Simulation summary

DFT-LDA gives a substitutional Rb impurity at the Fr site (RbFr) (next to 3 Cl and 3 H) in Fr₃HCl₂ in P3̄m1 (1 out of 12) a calculated widest gap near the Fermi level of 2.304 eV and a calculated gap between filled and empty levels of 2.304 eV.

HSE06 hybrid DFT gives BaLa₂ZnO₅ in I4/mcm a calculated widest gap near the Fermi level of 4.652 eV and a calculated gap between filled and empty levels of 4.652 eV. Experimentally, BaLa2ZnO5 (I4/mcm) has an optical gap of 4.7 eV (roughly, from a Tauc plot for an indirect gap, at an unstated temperature, by diffuse reflectance, on a powder).

HSE06 hybrid DFT predicts that a substitutional Ga impurity at the B site (GaB) (site 2 of 2) in CaB₄O₇ in Pmn2₁ (1 out of 16) has a calculated widest gap near the Fermi level of 8.066 eV and a calculated gap between filled and empty levels of 8.066 eV.

HSE12s predicts that orthorhombic AgCNS has a calculated widest gap near the Fermi level of 3.578 eV and a calculated gap between filled and empty levels of 3.578 eV. In experiments on AgCNS (C2/c), the band gap is 3.4 eV (powder, nanostructure, diffuse reflectance).

HSE06 hybrid DFT predicts that a substitutional Si impurity at the Cu site (SiCu) in stannite Cu₂CdSnS₄ (1 out of 8) (remark: doubtful) has a calculated widest gap near the Fermi level of 0.603 eV. As measured, undoped Cu2CdSnS4 (tetragonal, I-42m) has a band gap of 1.39 eV.

r²SCAN0 gives a neutral Al vacancy (site 1 of 2) in Al2TaNbO8 in Cm (36-atom cell) (remark: doubtful) a calculated widest gap near the Fermi level of 3.294 eV.

GGA-PBEsol gives a substitutional Sc impurity at the Ga site (ScGa) in hexagonal GaP (1 out of 18) a calculated widest gap near the Fermi level of 1.357 eV and a calculated gap between filled and empty levels of 1.357 eV. Measurements on GaP (P63mc) find a band gap of 2.19 eV (nanostructure, film, 10 K, photoluminescence excitation).

HSE06 hybrid DFT predicts that a substitutional As impurity at the Te site (AsTe) (site 5 of 6) in Cd₂ZnTe₃ in Pm (1 out of 12) has a calculated widest gap near the Fermi level of 1.535 eV and a calculated gap between filled and empty levels of 0.000 eV.

mBEEF predicts that a neutral Hg vacancy in Tl2HgSiTe4 in I-42m (32-atom cell) (remark: doubtful: the moment doesn't fit the electron count, so bands are partly filled on this k-mesh) has a calculated widest gap near the Fermi level of 0.881 eV and a calculated gap between filled and empty levels of 0.000 eV.

r2SCAN meta-GGA gives NaGaCl₄ in P2₁2₁2₁ a calculated widest gap near the Fermi level of 5.102 eV and a calculated gap between filled and empty levels of 5.102 eV.

HSE06 hybrid DFT gives a substitutional Li impurity at the In site (LiIn) in InNbO₄ in P2/c (1 out of 8) a calculated widest gap near the Fermi level of 2.946 eV, a calculated gap between filled and empty levels of 1.939 eV, a net spin moment of the cell of 2 μB and a largest spin moment on one atom of 0.819 μB.

r2SCAN meta-GGA gives a substitutional Cs impurity at the Rb site (CsRb) in RbK₂IrH₆ in Fm3̄m (1 out of 4) a calculated widest gap near the Fermi level of 3.647 eV and a calculated gap between filled and empty levels of 3.647 eV.

HSE06 hybrid DFT predicts that In2GaAs3 in Pm has a calculated widest gap near the Fermi level of 0.532 eV and a calculated gap between filled and empty levels of 0.532 eV.

r²SCAN0 predicts that a substitutional S impurity at the Te site (STe) (next to 1 Ag and 3 Mn) in NaAgMnTe₂ in P3m1 (1 out of 12) (remark: not the ground state) has a calculated widest gap near the Fermi level of 2.093 eV, a calculated gap between filled and empty levels of 2.093 eV, a net spin moment of the cell of 30 μB and a largest spin moment on one atom of 4.699 μB.

HSE06 hybrid DFT gives a substitutional C impurity at the Si site (CSi) in SnGe₅Si₂ in Amm2 (1 out of 8) a calculated widest gap near the Fermi level of 0.219 eV and a calculated gap between filled and empty levels of 0.219 eV.

HISS predicts that a substitutional Sb impurity at the Zn site (SbZn) (next to 2 Br and 2 Cl) in Zn₂Cl₃Br in Pmm2 (1 out of 8) has a calculated widest gap near the Fermi level of 2.385 eV, a calculated gap between filled and empty levels of 2.385 eV, a net spin moment of the cell of 1 μB and a largest spin moment on one atom of 0.424 μB.

r2SCAN meta-GGA predicts that a substitutional Ru impurity at the Y site (RuY) (site 1 of 2) in cubic Y₂O₃ in Ia3̄ (1 out of 16) has a calculated widest gap near the Fermi level of 1.677 eV and a calculated gap between filled and empty levels of 0.000 eV. Experimentally, undoped Y2O3 (Ia-3) has a band gap of 5.6 eV (approximate value).

HSE06 hybrid DFT gives a substitutional N impurity at the P site (NP) in chalcopyrite CdGeP₂ (1 out of 16) a calculated widest gap near the Fermi level of 1.346 eV and a calculated gap between filled and empty levels of 1.346 eV. Experiment gives undoped CdGeP2 (I-42d) a band gap of 1.8 eV.

GW (G0W0 from r²SCAN) gives In₈P₅As₃ in Cm a calculated widest gap near the Fermi level of 0.855 eV and a calculated gap between filled and empty levels of 0.855 eV.

WC predicts that Ga substituting for Ge in MgLa2GeO6 in R-3 (1 in 7) has a calculated widest gap near the Fermi level of 4.325 eV and a calculated gap between filled and empty levels of 0.000 eV.

HSE06 hybrid DFT gives K₂Li₂ThS₄ in C2/m a calculated widest gap near the Fermi level of 3.531 eV and a calculated gap between filled and empty levels of 3.531 eV.

BLYP predicts that a neutral Sb vacancy in LiAcSbH in P3m1 (32-atom cell) (remark: doubtful: the moment doesn't fit the electron count, so bands are partly filled on this k-mesh) has a calculated widest gap near the Fermi level of 0.769 eV and a calculated gap between filled and empty levels of 0.000 eV.

mTASK predicts that a neutral Ag vacancy defect (VAg) in ScAgZrS₄ in Imma (28 atoms per supercell) has a calculated widest gap near the Fermi level of 1.588 eV and a calculated gap between filled and empty levels of 0.000 eV.

PBE0-1/3 predicts that a substitutional Sb impurity at the Mg site (SbMg) (site 1 of 2) in Mg₂Cd₆S₃Se₅ in Cm (1 out of 4) has a calculated widest gap near the Fermi level of 1.598 eV, a calculated gap between filled and empty levels of 1.598 eV, a net spin moment of the cell of 1 μB and a largest spin moment on one atom of 0.372 μB.

SCAN+rVV10 predicts that a neutral Sb-on-Al antisite (next to 4 As) in Al6As5Sb in C222 (24-atom cell) has a calculated widest gap near the Fermi level of 0.351 eV and a calculated gap between filled and empty levels of 0.000 eV.

DSH gives a neutral S-on-Te antisite (site 1 of 5) in Zn6STe5 in Pm (24-atom cell) a calculated widest gap near the Fermi level of 1.980 eV and a calculated gap between filled and empty levels of 1.980 eV.

mBEEF gives a substitutional Bi impurity at the As site (BiAs) in zinc-blende AlAs in F4̄3m (12.5% Bi doping) a calculated widest gap near the Fermi level of 1.247 eV and a calculated gap between filled and empty levels of 1.247 eV. Experimentally, undoped AlAs (F-43m) has a band gap of 2.16 eV (approximate).

HSE06 hybrid DFT predicts that a substitutional Sn impurity at the As site (SnAs) in RuAsP in P2/m (1 out of 8) has a calculated widest gap near the Fermi level of 0.292 eV and a calculated gap between filled and empty levels of 0.000 eV. Measurements on undoped RuAsP (phase not stated) find an optical gap of 0.8 eV (298 K, approximate, sintered powder, diffuse reflectance).

DFT-LDA gives Pb substituting for Al (site 2 of 2) in Al2Te3 in Cc (1 in 24) a calculated widest gap near the Fermi level of 1.093 eV and a calculated gap between filled and empty levels of 0.000 eV. In the lab, undoped Al2Te3 (phase not stated) shows a band gap of 2.5 eV.

HSE06 hybrid DFT predicts that a neutral Ni-on-Li antisite defect (NiLi) in LiNiF₃ in R3̄ (40 atoms per supercell) has a calculated widest gap near the Fermi level of 1.699 eV, a calculated gap between filled and empty levels of 0.527 eV, a net spin moment of the cell of 1 μB and a largest spin moment on one atom of 1.778 μB.

GGA-PBEsol predicts that a neutral B vacancy in HgB2SnO6 in R-3 (40-atom cell) has a calculated widest gap near the Fermi level of 0.857 eV and a calculated gap between filled and empty levels of 0.361 eV.

PBEsol+U predicts that CuPN₂ in I4̄2d has a calculated widest gap near the Fermi level of 2.429 eV and a calculated gap between filled and empty levels of 2.429 eV.